First-principles data

Within DFT (PBE), NbW4MoC6 in P-6m2 is found to have a volume of 10.7 Å³/atom.

Within DFT (PBE), Pb2ScTaS6 in C2/m (-0.5% uniaxial strain along [100]) is found to have a lattice constant a of 11.73 Å, a lattice constant b of 6.929 Å, a lattice constant c of 6.977 Å, a density of 5.980 g/cm³, a mean distance to the nearest neighbour of 2.553 Å and a shortest distance from S to its first shell of neighbours of 2.426 Å.

Within PET-MAD-S 1.6+D3(BJ) (machine-learned potential), wurtzite mercury telluride in P63mc (constrained to the CdTe lattice) is found to have a shear modulus (Hill average) of 12.96 GPa, a Young's modulus (Hill average) of 35.44 GPa, an elastic constant C11 of 63.22 GPa, an elastic constant C12 of 39.10 GPa, an elastic constant C13 of 29.53 GPa and an elastic constant C33 of 78.19 GPa. When unstrained HgTe (F-43m) is measured, the shear modulus is 14.6 GPa (290 K, Hill average from single-crystal stiffnesses) and the Young's modulus is 39.4 GPa (290 K, Hill average from single-crystal stiffnesses).

Within DFT (PBEsol), trigonal CuBiS2 in P3m1 (at 6 GPa) is found to have a volume of 20.8 Å³/atom. As measured, CuBiS2 (Pnma) at ambient pressure has a volume of 21.81 Å³/atom (diffraction).

Within PET-OMat-S (machine-learned potential), trigonal Sn2GeTe3 in P-3m1 is found to have a formation energy of -0.22 eV/atom.

Within DFT (PBE), K in Im-3m is found to have a density of states within about 0.2 eV of the Fermi level of 0.761 states/eV per atom, a mean Fermi velocity of 8.107 10⁵ m/s, a shear modulus (Hill average) of 1.16 GPa, a Young's modulus (Hill average) of 3.16 GPa, an elastic constant C11 of 4.09 GPa and an elastic constant C12 of 3.47 GPa. Experimentally, K (Im-3m) has a shear modulus of 0.9 GPa (Voigt-Reuss-Hill average of measured elastic constants), a Young's modulus of 3.5 GPa (bcc, 83 K), a C11 of 3.7 GPa (cubic, single crystal, 295 K) and a C12 of 3.14 GPa (A2, single crystal, 298 K, adiabatic).

Within DFT (PBEsol), GdPd in Cmcm (-0.5% uniaxial strain along [010]) is found to have a density of states within about 0.2 eV of the Fermi level of 0.755 states/eV per atom, a mean Fermi velocity of 4.314 10⁵ m/s, a spin polarisation near the Fermi level of -12.21 %, a largest spin moment on one atom of 6.838 μB, an energy relative to the unstrained cell of 0.145 meV/atom and a uniaxial stress, positive in tension of -0.341 GPa.

Within SevenNet-l3i5 (machine-learned potential), tetragonal La3Si2 in P4/mbm (at 2 GPa) is found to have a volume of 27.1 Å³/atom.

Within GFN1-xTB (tight binding), orthorhombic GeSi8C in Imm2 is found to have a volume of 19.6 Å³/atom.

Within DFT (r2SCAN), Zr8CN7 in C2/m (remark: doubtful: it includes the strain energy of another functional's geometry) is found to have a formation energy of -1.85 eV/atom.

Within rev-vdW-DF2, trigonal CdGe2I6 in P-3m1 is found to have an electron effective mass of 0.63 m_e.

Within HSE06@PBE, trigonal GaAlN2 in P3m1 (biaxial ε∥ = -1%, (11-20) plane) is found to have a computed band gap of 4.31 eV.

monoclinic W3VS2Se6 in Pm was studied in PBE+D3(BJ), where its mean distance from the V site to its 6 nearest neighbours equals 2.424 Å.

Ga3AlAs4 in P3m1 (+1% biaxial strain in the (0001) plane) was studied in PBE0@PBE, where its computed smallest direct gap equals 1.935 eV. In the lab, Ga0.75Al0.25As (alloy, F-43m) shows a band gap of 1.81 eV (film, 300 K, direct, reflectivity).

Within optB88-vdW, hexagonal VWMo2S8 in P-6m2 is found to have a magnetic moment of 0.06 μB/atom.

trigonal BaSr2Ti3O9 in P-3m1 (biaxial ε∥ = +1%, (0001) plane) was studied in DFT (PBEsol), where its volume equals 12.2 Å³/atom.

hexagonal ZrMoN2 in P-6m2 was studied in PET-MAD-S 1.6 (machine-learned potential), where its volume equals 11.1 Å³/atom.

orthorhombic In2BP2As in Imm2 was studied in DFT (PBEsol), where its lowest optical phonon at the zone centre (negative if imaginary) equals 65.31 cm⁻¹.

Within DFT (PBE), tetragonal CZTS in I-4 is found to have a lattice constant a of 5.470 Å, a lattice constant c of 10.94 Å, a density of 4.460 g/cm³, a mean distance to the nearest neighbour of 2.345 Å, a shortest distance from Zn to its first shell of neighbours of 2.368 Å and a longest distance from Zn to its first shell of neighbours of 2.368 Å. As measured, Cu2ZnSnS4 (I-4) has a = 5.411, c = 10.831 Å (powder, XRD) and a density of 4.6 g/cm³ (kesterite, X-ray density from cell and atomic weights, approximate).

Within optB86b-vdW, tetragonal SnPbGe2 in P-4m2 (biaxial ε∥ = -1%, (110) plane) is found to have an energy relative to the unstrained cell of 1.129 meV/atom and a mean in-plane stress, positive in tension of -0.606 GPa.

Within DFT (r2SCAN), orthorhombic Ti2W3 in Fmmm (biaxial ε∥ = -0.75%, (010) plane) is found to have a volume of 15.9 Å³/atom.

Within PBE0@PBE, orthorhombic Cs3RbF4 in Cmmm (+1.5% [100] uniaxial strain, lateral dimensions fixed) is found to have a computed band gap of 7.94 eV.

Within DFT (PBE), orthorhombic Ba2TiSnO6 in Pmm2 (biaxial ε∥ = +2%, (001) plane) is found to have a lowest optical phonon at the zone centre (negative if imaginary) of -287.8 cm⁻¹, a mean electronic relative permittivity of 5.320 and a long-wavelength refractive index (mean over directions) of 2.307.

1T'-TaTe2 in C2/m (-1% biaxial strain in the (001) plane) was studied in r2SCAN+D3(BJ), where its lattice constant a equals 14.66 Å, its lattice constant b equals 3.625 Å, its lattice constant c equals 9.472 Å, its density equals 9.251 g/cm³, its mean distance to the nearest neighbour equals 2.731 Å and its shortest distance from Ta to its first shell of neighbours equals 2.662 Å. As measured, TaTe2 (C2/m) has a = 14.76, b = 3.63, c = 9.32 Å (X-ray diffraction at room temperature, on the paper's own axes). As measured, unstrained TaTe2 (monoclinic, C2/m) has a density of 9.4 g/cm³ (298 K).

monoclinic Hf2NbGeO8 in C2/m was studied in SevenNet-0 (machine-learned potential), where its shear modulus (Hill average) equals 88.00 GPa, its Young's modulus (Hill average) equals 229.5 GPa, its Poisson's ratio (Hill average) equals 0.304, its longitudinal speed of sound in a polycrystal equals 6.146 km/s, its transverse speed of sound in a polycrystal equals 3.261 km/s and its elastic Debye temperature equals 489.7 K.

A sheet of PtZrSSe3 (under an in-plane biaxial strain of +1.5%) was studied in GLLB-SC, where its computed smallest direct gap equals 1.639 eV.

rutile-type tungsten dioxide was studied in DFT (PBE), where its density of states within about 0.2 eV of the Fermi level equals 0.299 states/eV per atom.

Within DFT (r2SCAN), thortveitite-type yttrium disilicate (+3.38% shear deformation between [010] and [100]) (remark: doubtful: the differences between the cells may be largely numerical noise or rounding) is found to have a hole mass (harmonic mean over directions) of 2.696 m_e.

Co2NiSi6 in Immm (at 20 GPa) was studied in DFT (PBE), where its longest distance from Ni to its first shell of neighbours equals 2.275 Å and its change in volume equals -8.919 %.

Within DFT (PBEsol), a sheet of MoSSe (+3% biaxial strain in its plane) (remark: doubtful) is found to have an ionization potential of 5.20 eV.

A sheet of zinc gallate was studied in hybrid DFT (HSE06), where its ionization potential equals 6.70 eV.

Within DFT (PBE), monoclinic Zn3P2O8 in C2/c (under uniaxial strain of +2.4% in the [010] direction) is found to have a volume of 13.8 Å³/atom. When unstrained Zn3P2O8 (C2/c) is measured, the volume is 12.80 Å³/atom (diffraction).